DFT results

Mg2HgZnS4 (I-42m)
functional: r2SCAN+rVV10 with independent particles and HSE06's gap, at 589 nm
birefringence at 589 nm, if that lies below the direct gap: 0.059
refractive index at 589 nm, if that lies below the direct gap: 2.36

Sc2AsSe (R-3m, #166)
functional: r2SCAN meta-GGA
bulk modulus: 88 GPa

CaSiTeO6 (P312, #149)
functional: r2SCAN meta-GGA
electronic permittivity by r2SCAN: 3.22

MnTiSe4 (001) surface (P2/m, #10)
functional: r2SCAN meta-GGA
surface energy: 0.04 J/m²

Na2ZnSnO4 (Pc)
functional: r2SCAN+rVV10
net moment: 0.00 μB per atom

SrNi2Al5 (Immm, #71)
functional: r2SCAN meta-GGA
net moment: 0.00 μB per atom

Ba3V2O8 (R-3m, #166)
functional: r2SCAN meta-GGA
highest vibration at Γ, without the longitudinal shift: 871 cm⁻¹
strongest Raman line between 700 and 1400 cm⁻¹: 861 cm⁻¹
scattering efficiency of the strongest Raman line between 700 and 1400 cm⁻¹: 221.5 10⁻⁹ per cm and steradian
share of the strongest Raman line between 700 and 1400 cm⁻¹ in the spectrum's area: 33 %
scattering efficiency of all the Raman lines between 700 and 1400 cm⁻¹, longitudinal ones aside: 267.3 10⁻⁹ per cm and steradian

Sc2Si2O7 (P21/c, #14)
functional: r2SCAN meta-GGA
shear modulus: 81 GPa
Young's modulus: 208 GPa
lab value: Sc2Si2O7 (beta (type C), C2/m): Young's modulus = 229 GPa (ceramic, 300 K, nanoindentation)

chalcopyrite BeGeAs2
functional: HSE06 hybrid DFT
theoretical least direct gap: 1.69 eV
theoretical band gap with spin-orbit coupling: 1.17 eV
density: 4.87 g/cm³
energy above competing phases: -63 meV/atom

Ag3NSeO3 (11-20) surface (R3c, #161)
functional: r2SCAN+rVV10
surface energy: 0.65 J/m²

Zn2NiTa2O8 (C2/c)
functional: r2SCAN meta-GGA
density: 7.86 g/cm³
energy above competing phases: 10 meV/atom
cohesive energy: 5.92 eV/atom

Y2O2Te (I4/mmm)
functional: r2SCAN meta-GGA
electron-phonon coupling λ with 0.1 electrons per atom in r2SCAN: 0.090
logarithmic mean energy of the phonons that couple with 0.1 electrons per atom in r2SCAN: 24.6 meV
superconducting temperature by anisotropic theory with 0.1 electrons per atom in r2SCAN: 0.0 K
superconducting temperature with 0.1 electrons per atom in r2SCAN: 0.0 K

B19 MoRh
functional: r2SCAN meta-GGA
energy of formation: -0.19 eV per atom

LaZrTa3O11 (C2, #5)
functional: r2SCAN meta-GGA
volume: 13.4 Å³ per atom

ErBi2O4I (P4/mmm)
functional: r2SCAN+rVV10
shear modulus: 46 GPa
Young's modulus: 116 GPa

full-Heusler Ni2MnGe
functional: r2SCAN meta-GGA
energy of formation: -0.29 eV per atom